Formula	Space group	System	Method	Remark	Result	measured
Zr₈Ti	#191	-	HSE06	-	calculated band gap 0.00 eV	-
SrCo2GeN	Cmcm	(100) surface, 3.9 Å film	r²SCAN	-	density of states within about 0.2 eV of the Fermi level 0.766 states/eV per atom	-
InPt₂Ba	#194	(112̄0) facet, film 11.6 angstroms in thickness	r²SCAN	-	surface energy 0.88 J/m2	-
D019 Ir₃W	#194	aluminum dopant on a tungsten site, 1 of 6 replaced	PBEsol	-	density of states within about 0.4 eV of the Fermi level 0.444 states/eV per atom	-
NbTa₂HfC₄	#25	tin dopant on a tantalum site (site 2 of 2), 1 of 8 replaced	MACE-MPA-0 (machine-learned potential)	-	substitution energy 5.47 eV	-
Ag₄PdCa₅	#123	(101) facet, film 3.5 angstroms in thickness	HSE06	-	calculated band gap 0.00 eV	-
Au₄Ni	#87	-	LDA	-	density of states within about 0.2 eV of the Fermi level 0.494 states/eV per atom	-
Ir₂HfSc₂	#164	(112̄0) facet, film 6.7 angstroms in thickness	r²SCAN+SOC	-	density of states within about 0.2 eV of the Fermi level 0.836 states/eV per atom	-
barium metatitanate	#38	zirconium dopant on a titanium site, 1 of 8 replaced	r²SCAN0	-	calculated widest gap near the Fermi level 4.875 eV; calculated gap between filled and empty levels 4.875 eV	undoped BaTiO3 (tetragonal, P4mm): band gap = 3.3 eV
AlZr₂HfC	#36	-	HSE06	-	calculated band gap 0.00 eV	-
Re₂Mo₂S₅Te₃	#6	chlorine dopant on a sulfur site (site 4 of 5), 1 of 10 replaced	r²SCAN	-	density of states within about 0.4 eV of the Fermi level 0.346 states/eV per atom	-
Mn₂WSi	#123	germanium dopant on a silicon site, 1 of 8 replaced	HSE06	-	calculated gap between filled and empty levels 0.000 eV; largest spin moment on one atom 0.000 μB	-
BiSr₂RbO₅	#71	sulfur dopant on an oxygen site (6-fold site), 1 of 20 replaced	HISS	-	calculated widest gap near the Fermi level 3.148 eV; calculated gap between filled and empty levels 3.148 eV	-
uranous-uranic oxide	#65	(100) facet, film 10.4 angstroms in thickness	PBEsol	doubtful	calculated band gap 0.00 eV	U3O8 (Amm2): band gap = 1.89 eV (film, UV-vis spectroscopy)
ZnCaBa	#11	-	PBEsol	-	density of states within about 0.4 eV of the Fermi level 1.029 states/eV per atom	-
CuAu-type PtNi	-	arsenic dopant on a nickel site, with 25% arsenic	r²SCAN	-	density of states within about 0.4 eV of the Fermi level 0.838 states/eV per atom; spin polarisation near the Fermi level -51.98 %; net spin moment of the cell 3.588 μB; largest spin moment on one atom 0.934 μB	-
TlFeO₃	#148	-	PBEsol	not the ground state	formation energy -1.06 eV/atom	-
Al₆ZrSc₂	#191	-	HISS	-	density of states within about 0.4 eV of the Fermi level 0.283 states/eV per atom	-
Ga₂ZnSe₃Te	#5	-	PBEsol	-	mean electron effective mass 0.13 m_e	-
ZnLiNaO₂	#12	(100) facet, film 10.5 angstroms in thickness	SCAN+rVV10	-	calculated smallest direct gap 2.259 eV	-
Mo₅W₂Nb₅	#12	vanadium dopant on a niobium site (next to 6 Mo, 6 Nb and 2 W), 1 of 15 replaced	PBEsol	-	density of states within about 0.4 eV of the Fermi level 0.609 states/eV per atom	-
Bi₂Ir	#12	(001) facet, film 11.4 angstroms in thickness	r²SCAN	-	calculated band gap 0.00 eV	bulk Bi2Ir (phase not stated): band gap = 0 eV (a metal, no gap)
In₅GeS₄	#87	-	BEEF-vdW	-	density of states within about 0.4 eV of the Fermi level 0.252 states/eV per atom	-
SnMg₆O₈	#225	silver dopant on a magnesium site, 1 of 24 replaced	mBEEF	-	net spin moment of the cell 1 μB; largest spin moment on one atom 0.481 μB	-
Bi₂RuNaO₆	#14	(001) facet, film 12.0 angstroms in thickness	HISS	not the ground state	calculated band gap 2.15 eV	-
LiAs	P21/c	-	WC	-	volume 17.8 Å³/atom	volume = 18.01 Å³/atom (diffraction)
calcium monoaluminate	#11	tantalum dopant on a calcium site, 1 of 4 replaced	PBEsol	-	substitution energy 7.17 eV	-
Al₂Zn₃Mg₂	#12	(010) facet, film 10.2 angstroms in thickness	PBEsol+D3(BJ)	-	work function 4.19 eV	-
CuPdMg₃	#63	neutral magnesium on the copper site, 30-site supercell, all Δμ = 0 relative to the elemental phases	PBEsol	-	formation energy 0.20 eV	-
InScSe₂	#160	(112̄0) facet, film 3.8 angstroms in thickness	HSE06	-	ionization energy 5.90 eV	-
PtTe	P42/mmc	(101) surface, 13.6 Å film	LDA	doubtful	density of states within about 0.2 eV of the Fermi level 0.111 states/eV per atom	-
ordered InTe₀.₅Se₀.₅	#166	-	LDA	doubtful: it includes the strain energy of another functional's geometry	formation energy -0.39 eV/atom	-